ZnBi2O6 (space group P-31m, trigonal), point defect Bi_i^{0}, 27-atom cell by DFT (PBEsol) (remark: doubtful: the cells may differ in a second way, such as a distortion that only some of them made, so their differences needn't come from the stated change) → electronic DOS in a window of about ±0.4 eV centered on the Fermi energy 0.189 states/eV per atom
In3Ga2Al3As8 (space group Cm), B substituting for Al (site 1 of 3), 1 in 9 by r2SCAN meta-GGA → length of lattice vector a 13.58 Å, lattice parameter b 4.097 Å, unit-cell parameter c 14.22 Å, ⟨dNN⟩ (dopant site, 4-fold coordination) 2.161 Å, relative change in volume per atom -1.982 %
Mg2Cd3S3Se2 (100) surface (space group Imm2, orthorhombic), 6.2 Å film by DFT (PBEsol) → surface energy σ 0.49 J/m^2
CaZrP2 (space group R-3m, rhombohedral) by v2-sregTM → electronic DOS in a window of about ±0.4 eV centered on the Fermi energy 0.154 states/eV per atom
La2Cs2SeSTe2 (space group Pm, monoclinic) by r2SCAN meta-GGA → ΔE_mix vs. R3m LaCsSeTe and R3m LaCsSTe 1.401 meV atom⁻¹
KLiZnTe2 (space group I-4m2), (100) surface, 13.0 Å film by r2SCAN meta-GGA → calculated direct band gap 1.760 eV
Ca4Pd2Au (space group R-3m), neutral Au-on-Pd antisite, 28-atom cell by HSE12s → electronic DOS in a window of about ±0.4 eV centered on the Fermi energy 0.424 states/eV per atom
In2Ga3P4As (space group Imm2, orthorhombic), point defect P_i^{0}, 30-atom cell by r2SCAN+SOC → calculated largest gap near EF 0.572 eV, calculated energy gap between occupied and unoccupied states 0.000 eV
Li6S2Se (space group C2/m, monoclinic), point defect P_S, 1 in 8 by DFT (PBEsol) → ΔE_sub 3.49 eV
CoPdNi4 (11-20) surface (space group P3m1, trigonal), 5.1 Å film by DFT (PBEsol) → ⟨dNN⟩ 2.376 Å, z_max − z_min of the slab's atomic positions 4.213 Å, minimum atomic pair distance r_min 2.316 Å
ordered CdS0.6Se0.4 (space group C2, monoclinic), point defect Cu_Cd (site 1 of 3), 1 in 15 by DFT (PBEsol) → ΔE_sub 1.52 eV
Ti3Nb3Ir2 (space group R32, rhombohedral), point defect Nb_Ir^{0}, 32-atom cell, from the pure elements by HSE06 hybrid DFT (remark: doubtful: it includes the strain energy of another functional's geometry) → formation energy 3.15 eV
delta-Pd2Al3 by optPBE-vdW → electronic DOS in a window of about ±0.2 eV centered on the Fermi energy 0.242 states/eV per atom
CsVS2 (space group C2/c), (100) surface, 10.2 Å film by DFT-LDA → magnetic moment 0.10 μB/atom
NdTlS2 (space group R-3m, rhombohedral), point defect Bi_Nd, 1 in 7 by PET-OMat-S (machine-learned potential) → ΔE_sub 4.20 eV
Ti5Co6Cu (001) surface (space group Immm, orthorhombic), 18.1 Å film by r2SCAN meta-GGA → WF 4.50 eV
CrNi7 (space group Fm-3m, cubic), point defect Co_Ni (next to 12 Ni), 1 in 28 by r2SCAN meta-GGA → length of lattice vector a 7.016 Å, ⟨dNN⟩ (dopant site, 12-fold coordination) 2.476 Å, relative change in volume per atom 0.019 %
zircon scandium orthovanadate by RS-DDH → calculated largest gap near EF 4.639 eV, calculated energy gap between occupied and unoccupied states 4.639 eV [measured: optical gap = 3.49 eV (77 K, lowest band of the luminescence excitation spectrum)]
Nb3PS6 (space group P21/m) by r2SCAN meta-GGA → ρ 4.476 g/cm3, ⟨dNN⟩ 2.379 Å, length of lattice vector a 10.26 Å, lattice parameter b 3.478 Å, unit-cell parameter c 11.04 Å, conventional unit cell angle β 108.9 °
PdNi4S8 (space group F-43m, cubic) by WC → electronic DOS in a window of about ±0.4 eV centered on the Fermi energy 0.510 states/eV per atom
RhPt2 (001) surface (space group I4_1/amd, tetragonal), 17.4 Å film by HISS (remark: doubtful: it includes the strain energy of another functional's geometry) → surface energy σ 2.54 J/m^2
rock-salt SrO (space group Fm-3m), Ta substituting for Sr, 1 in 16 by DFT-LDA (remark: doubtful: it includes the strain energy of another functional's geometry) → ΔE_sub 3.85 eV
Pt2Ni (100) surface (space group I4/mmm, tetragonal), 8.1 Å film by r2SCAN meta-GGA → surface energy σ 2.18 J/m^2
Ca2PbBr6, point defect Se_Br (next to 1 Ca and 2 Pb) in a sheet, 1 in 18 by r2SCAN+rVV10 → ionization energy 6.75 eV